| compound | symmetry | system | functional | remark | result | experiment |
|---|---|---|---|---|---|---|
| triclinic C18H10Cl2O2S2 | P-1, #2 | - | DFT-LDA | - | calculated energy band gap 1.2 eV | optical gap = 2.08 eV (295 K, optical spectroscopy) |
| Ni3Te4 | R-3m | on the lattice of Ni3Se4 | DFT-LDA | - | electronic density of states near the Fermi level (within about 0.2 eV) 0.472 states/eV per atom | - |
| L12 SnNi3 | Pm-3m, #221 | - | DFT-LDA | - | stiffness matrix element C44 116.2 GPa; Poisson's ratio (Hill) 0.302; polycrystalline P-wave velocity 5.754 km/s; transverse sound velocity vt of the polycrystalline aggregate 3.063 km/s; ΘD (elastic) 445.1 K | - |
| trigonal Be1 Mg7 S6 Se2 | P3m1, #156 | - | PET-MAD-S 1.6 (machine-learned potential) | without LO-TO splitting | highest-frequency Γ mode without LO–TO splitting 611 cm^-1 | - |